formula  symmetry  case  experimental value  theory  remark  result
Pd4Sn2Si3  Amm2  constrained to the Pd4Ge2Si3 lattice  -  DFT (r2SCAN)  -  near-Fermi-level density of states (DOS, window half-width ≈ 0.2 eV) 0.364 states/eV per atom
K2AgCoF6  Fm-3m  -  -  DFT (PBEsol)  -  near-Fermi-level density of states (DOS, window half-width ≈ 0.2 eV) 0.969 states/eV per atom; spin polarization near the Fermi level -71.40 %; largest atomic spin magnetic moment 2.723 μ_B
ε-titanium(II) hydride  -  (001)-plane biaxial strain: +1.6%  -  vdW-DF2  -  near-Fermi-level density of states (DOS, window half-width ≈ 0.2 eV) 0.443 states/eV per atom; Fermi velocity averaged over the Fermi surface 2.304 10⁵ m/s; E(ε) − E(0) 0.904 meV per atom; average in-plane stress (tensile positive) 2.326 GPa
Ta2NbCN2  Amm2  -  -  DFT (PBE)  -  near-Fermi-level density of states (DOS, window half-width ≈ 0.2 eV) 0.238 states/eV per atom
Mo3FeN4  P2/m  uniaxially strained by -3% along [010]  -  DFT (PBE)  -  near-Fermi-level density of states (DOS, window half-width ≈ 0.2 eV) 0.589 states/eV per atom; spin polarization near the Fermi level -2.67 %; largest atomic spin magnetic moment 2.652 μ_B; E(ε) − E(0) 11.88 meV per atom; longitudinal stress in uniaxial tension (+) or compression (−) -12.84 GPa
NbVC2  R-3m  -  -  DFT (PBE)  -  near-Fermi-level density of states (DOS, window half-width ≈ 0.2 eV) 0.442 states/eV per atom; Fermi velocity averaged over the Fermi surface 4.761 10⁵ m/s
PbSi3C3Sn  R3m  -  -  rev-vdW-DF2  -  near-Fermi-level density of states (DOS, window half-width ≈ 0.2 eV) 0.218 states/eV per atom
CuSnO2  -  freestanding sheet, uniaxial strain εyy = +1.6%, y in-plane and ⊥ shortest lattice vector  -  DFT (PBE)  doubtful  near-Fermi-level density of states (DOS, window half-width ≈ 0.2 eV) 0.245 states/eV per atom
AgCu3Co2Sn2  R3m  -  -  DFT (PBEsol)  -  near-Fermi-level density of states (DOS, window half-width ≈ 0.2 eV) 0.588 states/eV per atom; spin polarization near the Fermi level -28.45 %; largest atomic spin magnetic moment 0.801 μ_B
NiAg  P-6m2  -  -  DFT (PBE)  doubtful  near-Fermi-level density of states (DOS, window half-width ≈ 0.2 eV) 1.047 states/eV per atom; spin polarization near the Fermi level -37.71 %; largest atomic spin magnetic moment 0.195 μ_B
PbSi4C3Ge2  R3m  at 8 GPa  -  GFN1-xTB (tight binding)  -  near-Fermi-level density of states (DOS, window half-width ≈ 0.2 eV) 0.087 states/eV per atom
TaCoNiSi2  I-4m2  -  -  r2SCAN+rVV10  -  near-Fermi-level density of states (DOS, window half-width ≈ 0.2 eV) 0.584 states/eV per atom
CuFeOTe  P4/nmm  (001)-plane biaxial strain: -1.2%  -  rev-vdW-DF2  -  near-Fermi-level density of states (DOS, window half-width ≈ 0.2 eV) 0.886 states/eV per atom; spin polarization near the Fermi level -62.66 %; largest atomic spin magnetic moment 2.992 μ_B; E(ε) − E(0) 3.275 meV per atom; average in-plane stress (tensile positive) -2.338 GPa
MgPbBi2  P4/mmm  +2.4% biaxial strain in the (001) plane  -  PW91  -  near-Fermi-level density of states (DOS, window half-width ≈ 0.2 eV) 0.486 states/eV per atom
TaNb2C3  Immm  (001) plane strained biaxially by +1.5%, remaining dimensions unchanged  -  DFT (PBEsol)  -  near-Fermi-level density of states (DOS, window half-width ≈ 0.2 eV) 0.344 states/eV per atom; E(ε) − E(0) 12.27 meV per atom; average in-plane stress (tensile positive) 11.20 GPa
LiZnSn2  P-3m1  -  -  DFT (PBE)  -  near-Fermi-level density of states (DOS, window half-width ≈ 0.2 eV) 0.352 states/eV per atom; Fermi velocity averaged over the Fermi surface 8.850 10⁵ m/s
ordered Ge2.5Si0.5C  R3m  (0001)-plane biaxial strain: +2%  -  DFT (PBEsol)  -  near-Fermi-level density of states (DOS, window half-width ≈ 0.2 eV) 0.078 states/eV per atom
HfWO5  Pm  (100)-plane biaxial strain: +3%  -  DFT (PBE)  doubtful  near-Fermi-level density of states (DOS, window half-width ≈ 0.2 eV) 0.088 states/eV per atom
moncheite (platinum ditelluride)  -  uniaxially strained by +2% along [0001]  -  r2SCAN+D3(BJ)  -  near-Fermi-level density of states (DOS, window half-width ≈ 0.2 eV) 0.389 states/eV per atom; Fermi velocity averaged over the Fermi surface 5.455 10⁵ m/s; E(ε) − E(0) 0.895 meV per atom; longitudinal stress in uniaxial tension (+) or compression (−) 0.606 GPa
AlVS4  Cmmm  -  -  DFT (PBEsol)  doubtful  near-Fermi-level density of states (DOS, window half-width ≈ 0.2 eV) 0.377 states/eV per atom
Fe4Co  Fmmm  uniaxially strained by +3% along [100]  -  RPBE  -  near-Fermi-level density of states (DOS, window half-width ≈ 0.2 eV) 0.763 states/eV per atom; spin polarization near the Fermi level 2.56 %; largest atomic spin magnetic moment 2.467 μ_B
Ag3SeS2  P4/mmm  -  -  DFT (PBE)  -  near-Fermi-level density of states (DOS, window half-width ≈ 0.2 eV) 0.607 states/eV per atom
MgGeN2 (magnesium germanium nitride)  P-6m2  -  -  WC  doubtful  near-Fermi-level density of states (DOS, window half-width ≈ 0.2 eV) 0.096 states/eV per atom
BaCuHfO4  I4mm  external pressure of 8 GPa  -  DFT (PBE)  doubtful  near-Fermi-level density of states (DOS, window half-width ≈ 0.2 eV) 0.093 states/eV per atom
PbVS3  P63/mmc  -  -  PW91  -  near-Fermi-level density of states (DOS, window half-width ≈ 0.2 eV) 0.690 states/eV per atom
PtCu  P3m1  -  -  MS2  -  near-Fermi-level density of states (DOS, window half-width ≈ 0.2 eV) 0.551 states/eV per atom
NbTa2Si6  C222  -  -  revTPSS  -  near-Fermi-level density of states (DOS, window half-width ≈ 0.2 eV) 0.370 states/eV per atom
B35 iron monogermanide  -  -  ordered moment 1.5 μB (B35-type hexagonal kagome (CoSn type), single crystal, for Fe, neutron scattering)  DFT (PBE)  -  near-Fermi-level density of states (DOS, window half-width ≈ 0.2 eV) 0.789 states/eV per atom; spin polarization near the Fermi level -49.34 %; largest atomic spin magnetic moment 1.406 μ_B
GaGeN2  P63/mmc  -  -  DFT (PBE)  -  near-Fermi-level density of states (DOS, window half-width ≈ 0.2 eV) 0.344 states/eV per atom
cubic strontium ferrate(IV)  -  -  ordered moment 2.7 μB (cubic perovskite, for Fe, spiral order, near-stoichiometric oxygen)  DFT (r2SCAN)  -  near-Fermi-level density of states (DOS, window half-width ≈ 0.2 eV) 0.162 states/eV per atom; spin polarization near the Fermi level 17.91 %; largest atomic spin magnetic moment 3.362 μ_B
GeSi4C4Sn  Imm2  (001)-plane biaxial strain: +1%  -  DFT (PBE)  -  near-Fermi-level density of states (DOS, window half-width ≈ 0.2 eV) 0.097 states/eV per atom; E(ε) − E(0) 2.282 meV per atom; average in-plane stress (tensile positive) 2.841 GPa
Bi2O3 (bismuth sesquioxide)  R-3c  constrained to the Cr2O3 lattice  -  r2SCAN+rVV10  -  near-Fermi-level density of states (DOS, window half-width ≈ 0.2 eV) 0.068 states/eV per atom